DFT results

Formula  Space group  System  experimental value  Theory  Remark  Result
ordered CaS0.5Se0.5  R-3m, no. 166  +1.5% biaxial strain in the (0001) plane  -  PBEsol  -  static refractive index n(0) averaged over directions 2.345; refractive index difference ne − no -0.012
t-hafnium oxide  -  +5.4% shear strain between [001] and [110]  unstrained HfO2 (P21/c): highest zone-centre phonon 773 cm⁻¹ (Raman scattering)  HSE06  without LO-TO splitting  maximum zone-center phonon frequency (no LO-TO splitting) 680 cm-1
B2 FeV  -  -  net moment 0.41 μB/atom (roughly)  PBEsol+SOC  -  net spin moment 0.4 μ_B/atom
Sn2HfO4  P42/mbc  on the lattice of Sn2TiO4  -  HSE06  -  calculated minimum direct energy gap 2.153 eV